{"formula": "ZrTiMoO6", "sg": "Cm", "case": "on the lattice of HfZrMoO6", "xc": "DFT (LDA)", "highest spin magnetic moment among all atomic sites [Bohr magnetons]": 1.438}
{"formula": "Ba2SrIrO6", "sg": "Fm-3m", "xc": "hybrid DFT (HSE06)", "highest spin magnetic moment among all atomic sites [Bohr magnetons]": 1.724}
{"formula": "TiV3SSe7", "sg": "Pm", "xc": "HSE12s", "highest spin magnetic moment among all atomic sites [Bohr magnetons]": 1.337}
{"formula": "NaRuBiSbO6", "sg": "R3", "case": "+1.2% equibiaxial strain in (0001)", "xc": "hybrid DFT (HSE06)", "highest spin magnetic moment among all atomic sites [Bohr magnetons]": 0.853}
{"formula": "FeTeCl7", "sg": "P1", "case": "at 2 gigapascals", "xc": "rev-vdW-DF2", "highest spin magnetic moment among all atomic sites [Bohr magnetons]": 3.658}
{"formula": "FrCrS2", "sg": "R-3m", "case": "tetrahedral magnetic structure", "xc": "DFT (PBEsol)", "highest spin magnetic moment among all atomic sites [Bohr magnetons]": 2.640, "energy relative to the ferromagnetically initialized state [meV per Cr atom]": 64.76}
{"formula": "CoAl2SO8", "sg": "Cmmm", "xc": "hybrid DFT (HSE06)", "highest spin magnetic moment among all atomic sites [Bohr magnetons]": 0.899}
{"formula": "trirutile Ta2VO6", "case": "+1% equibiaxial strain in (001)", "xc": "hybrid DFT (HSE06)", "remark": "not the ground state", "highest spin magnetic moment among all atomic sites [Bohr magnetons]": 2.126, "median ħω of optical transitions [eV]": 6.132}
{"formula": "LiLa2RuO6", "sg": "C2/m", "xc": "HLE16", "highest spin magnetic moment among all atomic sites [Bohr magnetons]": 2.067, "experimental value": "LiLa2RuO6 (P21/c): ordered moment = 2.2 μB (powder, for Ru, neutron diffraction)"}
{"formula": "chromium pentafluoride (CrF5)", "sg": "C2/m", "xc": "r2SCAN+D3(BJ)", "highest spin magnetic moment among all atomic sites [Bohr magnetons]": 1.051}
{"formula": "zinc-blende manganese telluride", "case": "+1.5% equibiaxial strain in (111)", "xc": "DFT (r2SCAN)", "highest spin magnetic moment among all atomic sites [Bohr magnetons]": 4.526, "mL (most magnetic element) [Bohr magnetons]": 0.011, "total energy per atom referenced to zero strain [meV/atom]": 3.057, "mean in-plane stress σ∥ (positive = tensile) [GPa]": 1.001, "experimental value": "MnTe (P63/mmc): ordered moment = 4.62 μB (for Mn, at 2 K, by neutron diffraction, on a single crystal)"}
{"formula": "Sr2MnWO6", "sg": "P21/c", "case": "+2.4% equibiaxial strain in (100)", "xc": "TASK", "remark": "not the ground state", "highest spin magnetic moment among all atomic sites [Bohr magnetons]": 4.529, "experimental value": "unstrained Sr2MnWO6 (P21/c): ordered moment = 4.54 μB (for Mn, 2.4 K, neutron powder diffraction)"}
{"formula": "Th2FeSnN2As2", "sg": "P-4m2", "xc": "HSE12s", "highest spin magnetic moment among all atomic sites [Bohr magnetons]": 3.379}
{"formula": "TlNiAlF6", "sg": "P312", "case": "+3.6% equibiaxial strain in (0001)", "xc": "RS-DDH", "highest spin magnetic moment among all atomic sites [Bohr magnetons]": 1.829}
{"formula": "MgNiGaO4", "sg": "Imma", "xc": "DFT (r2SCAN)", "remark": "doubtful: two programs disagree under PBEsol", "highest spin magnetic moment among all atomic sites [Bohr magnetons]": 0.907}
{"formula": "CoIn2TiO6", "sg": "R3", "case": "+1.5% biaxial strain in the (0001) plane", "xc": "DFT (r2SCAN)", "highest spin magnetic moment among all atomic sites [Bohr magnetons]": 2.588}
{"formula": "CsErSe2", "sg": "R-3m", "case": "at the lattice parameters of CsErS2", "xc": "DFT (PBEsol)", "highest spin magnetic moment among all atomic sites [Bohr magnetons]": 2.722}
{"formula": "Sr2NiWO6", "sg": "I4/m", "case": "+1% uniaxial strain along [001]", "xc": "HSEsol", "highest spin magnetic moment among all atomic sites [Bohr magnetons]": 1.727, "experimental value": "unstrained Sr2NiWO6 (tetragonal B-site ordered double perovskite, I4/m): ordered moment = 1.9 μB (for Ni, 1.5 K, neutron powder diffraction)"}
{"formula": "KNaMnCl6", "sg": "C2", "case": "120° spin spiral", "xc": "DFT (r2SCAN)", "highest spin magnetic moment among all atomic sites [Bohr magnetons]": 2.899, "energy relative to the ferromagnetically initialized state [meV per Mn atom]": -0.001}
{"formula": "Mg6MnO8", "sg": "Fm-3m", "case": "-0.5% uniaxial strain along [001]", "xc": "DFT (LDA)", "highest spin magnetic moment among all atomic sites [Bohr magnetons]": 2.653}
{"formula": "Zr2TiVS8", "sg": "P-3m1", "case": "at 1 gigapascals", "xc": "LDA (VWN)+U", "highest spin magnetic moment among all atomic sites [Bohr magnetons]": 1.200}
{"formula": "gadolinium pyrosilicate (Gd2Si2O7)", "sg": "C2/m", "xc": "LDA+U", "highest spin magnetic moment among all atomic sites [Bohr magnetons]": 6.859}
{"formula": "barium iron tantalate (Ba2FeTaO6)", "sg": "P4/mmm", "xc": "HSE12s", "remark": "not the ground state", "highest spin magnetic moment among all atomic sites [Bohr magnetons]": 4.344}
{"formula": "CrP2Se6", "sg": "R3", "xc": "hybrid DFT (HSE06)", "highest spin magnetic moment among all atomic sites [Bohr magnetons]": 3.080}